DFT results

Formula	Space group	System	Theory	Remark	Result	experiment
Al₄B₃P₇	Cm, no. 8	+1% biaxial strain in the (001) plane, other dimensions held	PBE+D3	-	harmonic mean of the directional hole effective masses 0.342 m₀	-
SiMoN₂	R-3m, no. 166	-	MACE-MPA-0 (machine-learned potential)	-	G_VRH 118.9 GPa; Young's modulus (Voigt–Reuss–Hill average) 315.8 GPa; single-crystal elastic constant C11 542.4 GPa; single-crystal elastic constant C12 221.2 GPa; single-crystal elastic constant C13 163.8 GPa; single-crystal elastic constant C33 564.0 GPa	-
Cu₄O₃	I4₁/amd, no. 141	-1.5% biaxial strain in the (001) plane	GGA-PBE	-	average DOS within approximately ±0.4 eV of the Fermi level 0.443 states/eV per atom; DOS spin polarization near EF 4.47 %; largest atomic spin magnetic moment 0.290 μ_B; ΔE vs. the undeformed cell 2.217 meV atom⁻¹; half-trace of the in-plane stress tensor (compression negative) -1.735 GPa	Cu4O3 (I41/amd): ordered moment = 0.46 μB (for Cu, on Cu²⁺, the only magnetic site, by neutron diffraction, on a natural single crystal)
Sc2InGaO6	R3	R3 order with 75% unlike pairs	MACE-MPA-0 (machine-learned potential)	-	total energy with respect to the R3 configuration with 100% unlike-atom pairs -6.252 meV atom⁻¹	-
CdMnTe₂	P3m1, no. 156	-	GGA-PBE	not the ground state	cell volume per atom 34 A^3/atom	-
BaZrO₃	I4/mcm, no. 140	-0.5% uniaxial strain along [001]	HSE06@PBE	-	calculated E_gap 5.1 eV	unstrained BaZrO3 (cubic perovskite, Pm-3m): band gap = 5.3 eV
ordered Sn₀.₅GeSi₁.₅N₄	Pm, no. 6	+2.4% biaxial strain in the (001) plane	GGA-PBEsol	-	maximum first-shell Si–neighbour separation r_max 1.829 angstrom; lattice strain Δd/d0 of the (001) planes -2.350 %	-
rutile-type SiO₂	-	-	DFT-LDA	-	calculated minimum vertical band gap 5.817 eV	optical gap = 8.75 eV (single crystal, 290 K, optical absorption threshold)
Ta₂B	P-3m1, no. 164	on the lattice of Ta2C	WC	-	calculated E_gap 0.0 eV	unstrained Ta2B (C16 (Al2Cu type), I4/mcm): band gap = 0 eV (a metal, no gap)
ordered BaHf₀.₅Ti₀.₅O₃	Fm-3m, no. 225	-	GGA-PBE	-	conduction-band effective mass 0.64 m₀	-
In₅AlAs₆	P3m1, no. 156	on the lattice of In5AlP6	HSE06+D3(BJ)	-	calculated minimum vertical band gap 1.127 eV	-
Ge5STe4	Cm	+2.4% biaxial strain in the (001) plane	r2SCAN meta-GGA	-	conduction-band effective mass 0.25 m₀	-
ordered Cd₀.₂₅Zn₀.₇₅O	Amm2, no. 38	-	GGA-PBE	-	E_f -1.3 eV per atom	-
PbCd2S3	Cc	-2.4% uniaxial strain along [010]	RPBE	-	conduction-band effective mass 0.65 m₀	-
MgIn₂SiO₆	P-6m2, no. 187	-	MACE-MPA-0 (machine-learned potential)	-	cell volume per atom 12 A^3/atom	-
TiCoNi₂Al₂	Amm2, no. 38	at 8 GPa	EAM (force field)	-	cell volume per atom 13 A^3/atom	-
ordered Cd₀.₂Zn₀.₈S	R3m, no. 160	-1% uniaxial strain along [0001]	GGA-PBEsol	-	calculated minimum vertical band gap 1.579 eV	Cd0.2Zn0.8S (alloy, F-43m): band gap = 3.25 eV (film, 190 nm, optical absorption)
Co₂Ag₃Cu	P2/m, no. 10	+0.75% shear strain between [100] and [010]	PET-OMat-S (machine-learned potential)	-	ΔE vs. the undeformed cell 0.105 meV atom⁻¹; shear stress τ 0.297 GPa	-
PdNi₂	C2/c, no. 15	-	GGA-PBE	-	average DOS within approximately ±0.2 eV of the Fermi level 1.577 states/eV per atom; DOS spin polarization near EF -79.44 %; largest atomic spin magnetic moment 0.751 μ_B	-
BiSbTe₃	P2/m, no. 10	+3% uniaxial strain along [010]	PBE+D3(BJ)	-	maximum first-shell Te–neighbour separation r_max 3.225 angstrom; mean strain normal to the load axis -1.012 %	-
HfSTe	P3m1, no. 156	-	PBE+rVV10L	doubtful	average DOS within approximately ±0.2 eV of the Fermi level 0.210 states/eV per atom	-
double perovskite Ba₂CoWO₆	-	+1.5% biaxial strain in the (001) plane, other dimensions held	r2SCAN+rVV10	-	calculated E_gap 0.0 eV	unstrained Ba2CoWO6 (Fm-3m): band gap = 2.46 eV (powder, diffuse reflectance)
face-centered cubic Au	-	-	GGA-PBEsol	doubtful	single-crystal elastic constant C11 196.1 GPa; single-crystal elastic constant C12 168.6 GPa; Poisson's ratio (Voigt–Reuss–Hill average) 0.433; polycrystalline longitudinal sound velocity 3.306 km s⁻¹	C11 = 186 GPa (single crystal, 298 K, adiabatic), C12 = 157 GPa (fcc, single crystal, 298 K), Poisson's ratio = 0.42 (hard drawn), longitudinal speed of sound = 3.24 km/s (approximate)
ordered Cd₀.₅Hg₀.₅Br₂	-	freestanding sheet	HSE06 hybrid DFT	-	calculated minimum vertical band gap 3.249 eV	-
LiCrGe₂O₆	C2/c, no. 15	-	PBE+U	-	unit-cell parameter a 10.28 angstrom; unit-cell edge length b 8.719 angstrom; c 5.575 angstrom; conventional unit cell angle β 111.2 degrees	-
MnFe₂Ni₃	P2/m, no. 10	+3% biaxial strain in the (001) plane	PW91	-	average DOS within approximately ±0.2 eV of the Fermi level 0.719 states/eV per atom; DOS spin polarization near EF -37.44 %; largest atomic spin magnetic moment 3.240 μ_B	-
B4 ZnO	-	-	RPBE	-	calculated E_gap 1.0 eV	band gap = 3.37 eV (wurtzite)
ordered Li₀.₅Na₀.₅TaO₃	R3, no. 146	-	GGA-PBEsol	doubtful	harmonic mean of the directional hole effective masses 2.601 m₀	-
SnO	Pmn2₁, no. 31	+1% uniaxial strain along [001]	revPBE+D3(BJ)	doubtful: it relaxed to a cell whose proportions differ from the given one's by over 8%	harmonic mean of the directional hole effective masses 1.070 m₀; ΔE vs. the undeformed cell 0.181 meV atom⁻¹; σ (uniaxial, tension positive) 0.348 GPa	-
KEuHfNbO6	F-43m	-	HSEsol	-	magnetic moment per atom 0.7 μB per atom	-
CePbSc2O6	R32	-	GGA-PBE	-	density 6.533 g cm⁻³; mean NN distance 2.144 angstrom; unit-cell parameter a 5.779 angstrom; c 14.06 angstrom; mean bond length between the Sc site and its 6 nearest neighbours 2.123 angstrom	-
CdZnSe2	P3m1	+0.5% biaxial strain in the (0001) plane	Stillinger-Weber (force field)	without LO-TO splitting	ω_max(Γ) 316 cm-1	-